First-principles data

formula & space group & system & functional & remark & ionisation energy [eV] & experiment \\
\hline
Ga$_{4}$In$_{2}$Te$_{3}$S$_{3}$ & Cm & 2D sheet, N = 2 layers & vdW-DF3-opt1 & doubtful & 5.74 & - \\
HgPF$_{6}$Br & P1 & 2D sheet, N = 2 layers & HSE12+SOC & doubtful & 11.28 & - \\
TlNaO$_{2}$(101) surface & I4$_{1}$/amd & film 8.5 angstroms in thickness & r²SCAN+D3(BJ) & - & 4.89 & - \\
Hg$_{4}$BeTe$_{5}$(010) surface & Cm & film 4.5 angstroms in thickness & HSE & - & 5.53 & - \\
β-AlAgO$_{2}$(100) surface & - & film 13.4 angstroms in thickness & DFT-LDA & - & 5.66 & - \\
SbBO$_{3}$ & P$\bar{1}$ & 2D sheet, N = 4 layers & r²SCAN+D3(BJ) & - & 6.00 & - \\
CaMoO4 & I41/amd & (110) surface, 10.4 Å film & HSE & - & 8.73 & - \\
SnPbSSe(010) surface & P2$_{1}$/m & film 4.2 angstroms in thickness & DFT-LDA & - & 4.98 & - \\
Mg2Pb3S4Se & R-3m & (11-20) surface, 6.0 Å film & optPBE-vdW & - & 4.83 & - \\
Y$_{4}$N$_{2}$STe$_{2}$(010) surface & C2/m & film 7.9 angstroms in thickness & vdW-DF-cx & - & 4.08 & - \\
AgYS$_{2}$(11$\bar{2}$0) surface & P3m1 & film 8.0 angstroms in thickness & vdW-DF3-opt1 & - & 5.43 & - \\
NaCNS(010) surface & Pnma & film 10.0 angstroms in thickness & HSE12s & - & 6.58 & - \\
KP(100) surface & P2$_{1}$2$_{1}$2$_{1}$ & film 12.0 angstroms in thickness & HISS & - & 2.57 & - \\
ZnHgCdS$_{3}$(100) surface & P2$_{1}$ & film 6.0 angstroms in thickness & HISS & - & 6.73 & - \\
SnCdS$_{2}$(11$\bar{2}$0) surface & P6$_{3}$mc & film 9.9 angstroms in thickness & DFT-LDA & - & 5.49 & - \\
AlInPSb(11$\bar{2}$0) surface & P3m1 & film 8.5 angstroms in thickness & LAK & - & 5.36 & - \\
ZrS$_{2}$ & R$\bar{3}$m & 2D sheet, N = 3 layers & N12 & - & 6.34 & ZrS2 (P-3m1): ionisation energy = 6.9 eV (single crystal, (001) face, photoemission threshold) \\
In$_{3}$AsSSe$_{2}$(100) surface & Pmn2$_{1}$ & film 8.2 angstroms in thickness & GGA-PBEsol & - & 5.57 & - \\
CoMn$_{2}$O$_{6}$ & C2/m & 2D sheet, 1 ML & r²SCAN & not the ground state & 8.45 & - \\
rutile SnO$_{2}$(101) surface & - & film 13.3 angstroms in thickness & v2-sregTM & - & 7.27 & SnO2 (rutile, P42/mnm): ionisation energy = 8.5 eV \\
ErNaCl$_{4}$(001) surface & P2/c & film 6.8 angstroms in thickness & HSE & - & 8.40 & - \\
wolframite-type TaScO$_{4}$(110) surface & P2/c & film 11.0 angstroms in thickness & DFT-LDA & - & 6.68 & - \\
RuMo$_{2}$Te$_{4}$(001) surface & P$\bar{1}$ & film 14.1 angstroms in thickness & LAK & - & 4.83 & - \\
AlGa$_{4}$P$_{4}$Sb(010) surface & Cm & film 5.9 angstroms in thickness & HISS+SOC & - & 5.93 & - \\
SnZrS$_{2}$Se$_{2}$ & Pmn2$_{1}$ & 2D sheet, N = 2 layers & r²SCAN+D3(BJ) & - & 6.51 & - \\
CuAgF$_{6}$(10$\bar{1}$0) surface & R$\bar{3}$ & film 6.1 angstroms in thickness & HISS & - & 10.83 & - \\
Al$_{2}$B$_{2}$N$_{3}$As(010) surface & Cm & film 6.6 angstroms in thickness & optB88-vdW & - & 4.61 & - \\
AgLaF$_{4}$(101) surface & P4/mmm & film 9.9 angstroms in thickness & vdW-DF-cx & - & 6.10 & - \\
GaAuS$_{2}$(11$\bar{2}$0) surface & R$\bar{3}$m & film 7.2 angstroms in thickness & optPBE-vdW & - & 6.23 & - \\
Hg$_{3}$CdS$_{2}$Te$_{2}$(11$\bar{2}$0) surface & R3m & film 8.7 angstroms in thickness & r²SCAN & - & 5.51 & - \\
AgAlSe2 & P3m1 & (11-20) surface, 3.7 Å film & HSE & - & 6.48 & - \\
CuScOS(100) surface & P4/nmm & film 3.6 angstroms in thickness & HSE & - & 5.22 & - \\